Simulation summary

formula; space group; method; computed bandgap energy [eV]; measured
Rb₂PdICl₅; #107; r2SCAN+rVV10; 0.96; -
vacancy-ordered double perovskite cesium palladium(IV) bromide; #225; HSEsol; 1.68; band gap = 1.58 eV (single crystal, diffuse reflectance)
MgI₂O₈; #3; DFT-HSE06; 3.07; -
K₂NaAlH₅; #38; GW (G0W0 from r2SCAN); 1.77; -
scheelite-type rubidium pertechnetate; -; QSGW; 7.77; -
Pd₃As₅Br₂₁; #2; DFT-HSE06; 2.34; -
Cu₄Mn₃O₈; #139; r2SCAN+U; 0.00; -
AgSbF6; R-3; r2SCAN+rVV10; 2.68; -
CsLiSnAs₂; #119; DFT-r2SCAN; 0.41; -
Nb₂NS; #194; r2SCAN+rVV10; 0.00; -
fluorite-type barium difluoride; -; DFT-HSE06; 8.77; band gap = 10.5 eV
TlHg₃O₂F₃; #36; DFT-HSE06; 2.79; -
KCaBi; #129; HSEsol; 1.44; -
mitrofanovite Pt₃Te₄; #166; DFT-PBE; 0.00; band gap = 0 eV (trigonal layered mitrofanovite, metallic, no gap)
Ba₃AgSi₅; #189; DFT-r2SCAN; 0.00; -
Na₆MnO₄; #186; DFT-r2SCAN; 0.73; -
tetragonal plumbous oxide; -; HSE06+D3; 1.76; band gap = 1.96 eV (α, direct)
Mg6PtO8; Pmmm; DFT-HSE06; 4.26; -
ordered Rb₀.₅K₁.₅S; #224; DFT-HSE06; 3.15; -
Zn₂FeO₃; #36; r2SCAN+U; 0.23; -
lithium orthoantimonate; #63; DFT-HSE06; 4.02; -
Na₂CuMnCl₆; #14; r2SCAN+rVV10; 0.54; -
calcium aluminum silicon nitride; #7; DFT-HSE06; 4.85; CaAlSiN3 (Cmc21): optical gap = 5.3 eV (powder, absorption edge, approximate, diffuse reflection)
K₂P₃; #70; LAK; 1.42; -